{"compound": "WMoSe4", "space_group": "P-6m2, hexagonal", "system": "neutral selenium vacancy (V_Se) (next to 3 W), periodic cell with 24 atoms", "method": "HSE06@PBE", "computed largest Eg near the Fermi energy [eV]": 1.083, "computed energy gap between occupied and unoccupied states [eV]": 1.083, "measured": "Mo0.5W0.5Se2 (monolayer, P63/mmc): optical gap = 1.57 eV (monolayer, 300 K, photoluminescence)"}
{"compound": "MgCd2ZnS4", "space_group": "P3m1, trigonal", "method": "r2SCAN", "computed largest Eg near the Fermi energy [eV]": 2.017, "computed energy gap between occupied and unoccupied states [eV]": 2.017}
{"compound": "TlCl", "space_group": "Cmcm", "method": "r2SCAN", "computed largest Eg near the Fermi energy [eV]": 2.802, "computed energy gap between occupied and unoccupied states [eV]": 2.802, "measured": "TlCl (Pm-3m): band gap = 3.2 eV (single crystal, luminescence excitation spectra)"}
{"compound": "Cd3S2Se", "space_group": "P3m1, trigonal", "system": "neutral sulfur vacancy (V_S) (site 2 of 2), periodic cell with 24 atoms", "method": "PBE0@PBE", "computed largest Eg near the Fermi energy [eV]": 2.306, "computed energy gap between occupied and unoccupied states [eV]": 2.306}
{"compound": "TaNbO5", "space_group": "Pmc21, orthorhombic", "system": "nitrogen-for-oxygen substitution (N_O) (site 1 of 5), 5% N doping", "method": "HSE06@PBE", "remark": "doubtful", "computed largest Eg near the Fermi energy [eV]": 2.569}
{"compound": "anti-CdCl2-type caesium oxide", "method": "PBE0@PBE", "computed largest Eg near the Fermi energy [eV]": 3.009, "computed energy gap between occupied and unoccupied states [eV]": 3.009, "measured": "band gap = 2.0 eV"}
{"compound": "geikielite (magnesium metatitanate)", "space_group": "R-3, rhombohedral", "method": "PBEsol", "computed largest Eg near the Fermi energy [eV]": 3.555, "computed energy gap between occupied and unoccupied states [eV]": 3.555, "measured": "band gap = 3.7 eV (geikielite)"}
{"compound": "Ge4SSe3", "system": "sheet", "method": "PBEsol", "computed largest Eg near the Fermi energy [eV]": 0.935, "computed energy gap between occupied and unoccupied states [eV]": 0.935}
{"compound": "W3MoS8", "space_group": "Pmm2, orthorhombic", "method": "PBE+rVV10L", "computed largest Eg near the Fermi energy [eV]": 0.799, "computed energy gap between occupied and unoccupied states [eV]": 0.799, "measured": "Mo0.25W0.75S2 (alloy, P63/mmc): optical gap = 1.9 eV (1 layer, reflectance contrast at room temperature)"}
{"compound": "Pb4SeTe3", "space_group": "P4/mmm, tetragonal", "system": "antimony-for-tellurium substitution (Sb_Te) (site 2 of 2), 8.33% Sb doping", "method": "r2SCAN0", "computed largest Eg near the Fermi energy [eV]": 0.591, "computed energy gap between occupied and unoccupied states [eV]": 0.000}
{"compound": "GeSiC2", "space_group": "P3m1", "system": "neutral C-on-Si antisite (site 2 of 2), 32-atom cell", "method": "r2SCAN", "computed largest Eg near the Fermi energy [eV]": 1.395, "computed energy gap between occupied and unoccupied states [eV]": 1.395}
{"compound": "Mg2GaAl3O8", "space_group": "C2/m, monoclinic", "system": "neutral oxygen vacancy (V_O) (next to 2 Al, 1 Ga and 1 Mg), periodic cell with 28 atoms", "method": "PBE", "computed largest Eg near the Fermi energy [eV]": 2.553, "computed energy gap between occupied and unoccupied states [eV]": 2.553}
{"compound": "SnSiO4", "space_group": "P-421m, tetragonal", "system": "neutral oxygen vacancy (V_O) (3-fold site), periodic cell with 24 atoms", "method": "HSEsol", "computed largest Eg near the Fermi energy [eV]": 3.026, "computed energy gap between occupied and unoccupied states [eV]": 3.026}
{"compound": "anatase titania", "system": "neutral oxygen vacancy (V_O), periodic cell with 30 atoms", "method": "vdW-DF", "remark": "doubtful: the moment doesn't fit the electron count, so bands are partly filled on this k-mesh", "computed largest Eg near the Fermi energy [eV]": 2.494, "computed energy gap between occupied and unoccupied states [eV]": 0.000, "measured": "undoped TiO2 (anatase, I41/amd): band gap = 3.2 eV (bulk)"}
{"compound": "A-lanthana", "system": "neutral oxygen vacancy (V_O) (4-fold site), periodic cell with 30 atoms", "method": "RPBE", "computed largest Eg near the Fermi energy [eV]": 3.070, "computed energy gap between occupied and unoccupied states [eV]": 0.587, "measured": "undoped La2O3 (P-3m1): band gap = 6.0 eV"}
{"compound": "silver tantalate", "space_group": "R-3c, rhombohedral", "system": "neutral antisite tantalum on the silver sublattice (Ta_Ag), periodic cell with 30 atoms", "method": "HSE06@PBE", "computed largest Eg near the Fermi energy [eV]": 1.945, "computed energy gap between occupied and unoccupied states [eV]": 0.910}
{"compound": "MoSSe", "system": "2D form, +1% in-plane biaxial strain", "method": "HSE06", "computed largest Eg near the Fermi energy [eV]": 2.127, "computed energy gap between occupied and unoccupied states [eV]": 2.127}
{"compound": "Mg2Cd3Te5", "space_group": "Cm", "system": "neutral Te vacancy (site 2 of 5), 30-atom cell", "method": "PBE", "computed largest Eg near the Fermi energy [eV]": 0.955, "computed energy gap between occupied and unoccupied states [eV]": 0.955, "measured": "Cd0.6Mg0.4Te (alloy, F-43m): band gap = 2.35 eV (film, 5 K)"}
{"compound": "graphite (carbon)", "space_group": "P63/mmc, hexagonal", "system": "substitutional lithium impurity (Li_C) (site 1 of 2), 3.57% Li doping", "method": "HSE06", "remark": "doubtful", "computed largest Eg near the Fermi energy [eV]": 0.437, "computed energy gap between occupied and unoccupied states [eV]": 0.437, "measured": "undoped C (graphite, P63/mmc): band gap = 0.0 eV (0 K)"}
{"compound": "Ge3Si3N8", "space_group": "Pm, monoclinic", "system": "neutral germanium vacancy (V_Ge) (site 3 of 3), periodic cell with 28 atoms", "method": "PBEsol", "computed largest Eg near the Fermi energy [eV]": 2.470, "computed energy gap between occupied and unoccupied states [eV]": 0.000}
{"compound": "Ga6Al2P7As", "space_group": "P3m1, trigonal", "method": "HSE06@PBE", "computed largest Eg near the Fermi energy [eV]": 1.996, "computed energy gap between occupied and unoccupied states [eV]": 1.996}
{"compound": "AlGa3P4", "space_group": "P-43m, cubic", "system": "neutral antisite phosphorus on the gallium sublattice (P_Ga), periodic cell with 32 atoms", "method": "PBEsol", "computed largest Eg near the Fermi energy [eV]": 0.572, "computed energy gap between occupied and unoccupied states [eV]": 0.165}
{"compound": "InGaSe2", "system": "neutral indium vacancy (V_In) in a sheet, periodic cell with 32 atoms", "method": "PBE", "computed largest Eg near the Fermi energy [eV]": 0.985, "computed energy gap between occupied and unoccupied states [eV]": 0.000}
{"compound": "Mg2STe", "space_group": "P3m1", "system": "neutral Te vacancy, 36-atom cell", "method": "r2SCAN", "computed largest Eg near the Fermi energy [eV]": 1.837, "computed energy gap between occupied and unoccupied states [eV]": 1.837}
{"compound": "GaAl3PAs3", "space_group": "Pm, monoclinic", "method": "PBEsol+D3(BJ)", "computed largest Eg near the Fermi energy [eV]": 1.265, "computed energy gap between occupied and unoccupied states [eV]": 1.265}
{"compound": "3C-silicon carbide", "space_group": "F-43m, cubic", "method": "PBE0", "computed largest Eg near the Fermi energy [eV]": 2.996, "computed energy gap between occupied and unoccupied states [eV]": 2.996, "measured": "band gap = 2.3 eV (β, sphalerite, 298 K)"}
{"compound": "aluminum antimonide", "system": "phosphorus-for-antimony substitution (P_Sb), site fraction 1/16", "method": "HSE06@PBE", "computed largest Eg near the Fermi energy [eV]": 1.755, "computed energy gap between occupied and unoccupied states [eV]": 1.755, "measured": "undoped AlSb (zincblende, F-43m): band gap = 1.62 eV"}
{"compound": "boron arsenide", "space_group": "I-4m2, tetragonal", "system": "-0.8% biaxial strain in the (001) plane", "method": "PBE", "computed largest Eg near the Fermi energy [eV]": 1.110, "computed energy gap between occupied and unoccupied states [eV]": 1.110, "measured": "unstrained BAs (zincblende, F-43m): band gap = 1.82 eV"}
{"compound": "GeBi3SbTe7", "space_group": "P3m1, trigonal", "system": "neutral oxygen interstitial defect (O_i), periodic cell with 36 atoms", "method": "HSE06@PBE", "computed largest Eg near the Fermi energy [eV]": 0.668, "computed energy gap between occupied and unoccupied states [eV]": 0.668}
{"compound": "Sr2FeH6", "space_group": "Fm-3m", "system": "neutral H vacancy, 36-atom cell", "method": "PBEsol", "computed largest Eg near the Fermi energy [eV]": 0.564, "computed energy gap between occupied and unoccupied states [eV]": 0.564}
{"compound": "Sn3Ge3N8", "space_group": "R3, rhombohedral", "system": "carbon-for-nitrogen substitution (C_N) (next to 3 Ge), site fraction 1/16", "method": "LAK", "computed largest Eg near the Fermi energy [eV]": 1.467, "computed energy gap between occupied and unoccupied states [eV]": 1.467}
{"compound": "hexagonal lithium phosphide", "space_group": "P63/mmc, hexagonal", "system": "germanium-for-phosphorus substitution (Ge_P), biaxial ε∥ = +2% on (0001), 12.5% Ge", "method": "LDA", "computed largest Eg near the Fermi energy [eV]": 0.279, "computed energy gap between occupied and unoccupied states [eV]": 0.000}